With DFT-PBEsol, we obtain for Fe on the Co site in CoTaZrSi<sub>2</sub> (space group #119) (on 1 of 5 sublattice sites) a unit-cell edge length a of 3.768 angstrom, a cell parameter along the c axis of 10.94 angstrom, an average nearest-neighbor distance at the 8-coordinate dopant site of 2.563 angstrom and a lattice volume change on a per-atom basis of 0.064 %.
With DFT (r2SCAN), we obtain for Zn<sub>7</sub>Pt<sub>4</sub>Ca<sub>3</sub> (space group #2) a unit-cell edge length a of 4.284 angstrom, a unit cell dimension b of 8.045 angstrom and a cell parameter along the c axis of 8.303 angstrom.
With DFT-PBEsol, we obtain for Sc on the Pu site in RuPuB<sub>4</sub> (space group #65) (on 1 of 4 sublattice sites) (remark: not the ground state) a unit-cell edge length a of 7.285 angstrom, a unit cell dimension b of 9.316 angstrom, a cell parameter along the c axis of 3.448 angstrom, an average nearest-neighbor distance at the 18-coordinate dopant site of 2.747 angstrom and a lattice volume change on a per-atom basis of -1.661 %.
Calculations on Ge on the As site in B<sub>3</sub>As<sub>2</sub>Sb (space group #119) (on 1 of 10 sublattice sites) with DFT (r2SCAN) yield a unit-cell edge length a of 3.493 angstrom, a cell parameter along the c axis of 14.88 angstrom, an average nearest-neighbor distance at the 4-coordinate dopant site of 2.109 angstrom and a lattice volume change on a per-atom basis of -0.044 %.
Calculations on Sn on the Si site in Ag<sub>2</sub>SiSeTe<sub>2</sub> (space group #8) (on 1 of 6 sublattice sites) with DFT (r2SCAN) yield a unit-cell edge length a of 7.531 angstrom, a unit cell dimension b of 13.22 angstrom, a cell parameter along the c axis of 6.974 angstrom, an average nearest-neighbor distance at the 4-coordinate dopant site of 2.690 angstrom and a lattice volume change on a per-atom basis of 1.788 %.
With DFT (r2SCAN), we obtain for Ta on the Sc site in PdScMg<sub>2</sub> (space group #63) (on 1 of 6 sublattice sites) a unit-cell edge length a of 3.571 angstrom, a unit cell dimension b of 10.30 angstrom, a cell parameter along the c axis of 8.618 angstrom, an average nearest-neighbor distance at the 13-coordinate dopant site of 3.111 angstrom and a lattice volume change on a per-atom basis of -1.615 %.
Calculations on ZnPt<sub>3</sub>Ca<sub>2</sub>Si<sub>4</sub> (space group #115) with DFT (r2SCAN) yield a unit-cell edge length a of 4.163 angstrom and a cell parameter along the c axis of 10.05 angstrom.
With DFT (r2SCAN), we obtain for Ni on the Rh site in PtRhY (space group #12) (on 1 of 12 sublattice sites) a unit-cell edge length a of 9.196 angstrom, a unit cell dimension b of 5.367 angstrom, a cell parameter along the c axis of 5.317 angstrom, an average nearest-neighbor distance at the 6-coordinate dopant site of 2.597 angstrom and a lattice volume change on a per-atom basis of -0.556 %.
Calculations on Cu on the Ni site (next to 4 Al and 8 Ni) in AlNi<sub>6</sub>Zr (space group #123) (on 1 of 24 sublattice sites) with DFT (r2SCAN) yield a unit-cell edge length a of 3.675 angstrom, a cell parameter along the c axis of 7.047 angstrom, an average nearest-neighbor distance at the 12-coordinate dopant site of 2.526 angstrom and a lattice volume change on a per-atom basis of 0.295 %.
Calculations on H<sub>6</sub>CoN<sub>2</sub>Cl<sub>2</sub> (space group #74) with DFT-PBEsol yield a unit-cell edge length a of 7.149 angstrom, a unit cell dimension b of 7.697 angstrom and a cell parameter along the c axis of 7.683 angstrom. Experiment gives it a = 7.403, b = 7.991, c = 8 Å (diffraction, on the paper's own axes).
With DFT (r2SCAN), we obtain for In<sub>6</sub>Ti<sub>5</sub>Hf (space group #71) a unit-cell edge length a of 4.239 angstrom, a unit cell dimension b of 8.606 angstrom, a cell parameter along the c axis of 12.73 angstrom, a density of 7.914 g/cm^3, an avg. NN distance r<sub>NN</sub> of 2.980 angstrom and a shortest interatomic distance of 2.968 angstrom.
With rVV10, we obtain for Hf2ZrSnSe8 (space group P2/m) a unit-cell edge length a of 6.695 angstrom, a unit cell dimension b of 3.821 angstrom and a cell parameter along the c axis of 12.35 angstrom.